Sn6Si3Ge [R3m], -1% uniaxial strain along [11-20]
functional: r2SCANh
cell volume per atom: 28.6 Å³ per atom

rhombohedral LaCuO3
functional: MACE-MPA-0 (machine-learned potential)
cell volume per atom: 11.8 Å³ per atom
experiment: volume 11.54 Å³/atom (diffraction)